DFT-r2SCAN run on Zn2AlNSe2 (Cmc21) finished: volume = 17.9 Å³/atom
DFT-r2SCAN run on CuScTe2 (R-3m) finished: shear modulus (Hill average) = 15.04 GPa, Young's modulus (Hill average) = 41.75 GPa, elastic constant C11 = 101.8 GPa, elastic constant C12 = 40.91 GPa, elastic constant C13 = 42.41 GPa
DFT-PBEsol run on As3In2Y (I4/mmm) finished: density of states within about 0.2 eV of the Fermi level = 0.385 states/eV per atom
DFT-PBEsol run on CCrGaMo (P-3m1) finished: elastic constant C33 = 344.7 GPa, elastic constant C44 = 138.3 GPa, Poisson's ratio (Hill average) = 0.271, longitudinal speed of sound in a polycrystal = 6.497 km/s, transverse speed of sound in a polycrystal = 3.640 km/s, elastic Debye temperature = 528.7 K
DFT-PBEsol run on Co7La3Pd2 (R-3m) finished: net moment = 0.59 μB/atom
PBEsol+DMFT run on Ni7Pt (P-6m2), +0.5% uniaxial strain parallel to [11-20] finished: largest lasting moment of a d shell in the paramagnet = 0.439 μB, largest instantaneous moment of a d shell = 1.050 μB, mass enhancement of the quasiparticles = 2.251
DFT-r2SCAN run on K2MgCl2I2 (I4/mmm) finished: mean electron mass = 0.44 m_e
rVV10 run on Br6PdTe2 (P-1) finished: longest distance from Te to its first shell of neighbours = 2.618 Å
DFT-r2SCAN run on Sb4SSeTe4, sheet finished: theoretical band gap = 0.96 eV
DFT-HSE06 run on Ba2TiSnO6 (Fm-3m) finished: theoretical band gap = 4.56 eV
DFT-HSE06 run on Ga2La3Zn2 (C2/m) finished: volume = 25.6 Å³/atom
DFT-HSE06 run on MoMn2Ga (Fm-3m) (remark: doubtful) finished: theoretical band gap = 0.00 eV
MACE-MPA-0 (machine-learned potential) run on Co2Zn2SnSi (Amm2) finished: lowest optical phonon at the zone centre (negative if imaginary) = 58.67 cm⁻¹
HISS run on CaSe3Si (Pm-3m) finished: density of states within about 0.2 eV of the Fermi level = 0.343 states/eV per atom
rev-vdW-DF2 run on β-tin selenide (Cmcm), +1% uniaxial strain parallel to [001] finished: volume = 26.9 Å³/atom; vs experiment: unstrained SnSe (Fm-3m): volume 27.27 Å³/atom (diffraction)
DFT-r2SCAN run on CaIrSn2 (Cmcm), [010], [001] shear strain component = +4.5% finished: mean distance to the nearest neighbour = 2.799 Å, shortest distance from Ir to its first shell of neighbours = 2.712 Å, longest distance from Ir to its first shell of neighbours = 3.229 Å
MACE-MPA-0 (machine-learned potential) run on Ga2AlN2P (Imm2) finished: volume = 14.1 Å³/atom
PBEsol+DMFT run on NaTiS2 (sodium titanium disulfide) (P-3m1) finished: theoretical band gap = 0.00 eV
DFT-PBEsol run on rock-salt TiC (Fm-3m), +1% uniaxial strain along [110] finished: volume = 10.0 Å³/atom; vs experiment: unstrained TiC (Fm-3m): volume 10.13 Å³/atom (diffraction)
DFT-r2SCAN run on Se2Si2TiZr (P4mm) finished: lattice constant a = 3.523 Å, lattice constant c = 8.653 Å, density = 5.461 g/cm³, mean distance to the nearest neighbour = 2.632 Å
PET-OMat-S (machine-learned potential) run on CoSn5U (P4/mmm) finished: energy of formation = -0.05 eV/atom
PET-OMat-S+D3(BJ) (machine-learned potential) run on Hg4SSeTe2 (Ama2) finished: volume = 31.3 Å³/atom
PET-OMat-S (machine-learned potential) run on AlB6Sb7 (R3) (remark: without LO-TO splitting) finished: top optical phonon = 572 cm-1
TASK run on AuC2N3 (Cmcm) (remark: doubtful) finished: hole mass (harmonic mean over directions) = 0.808 m_e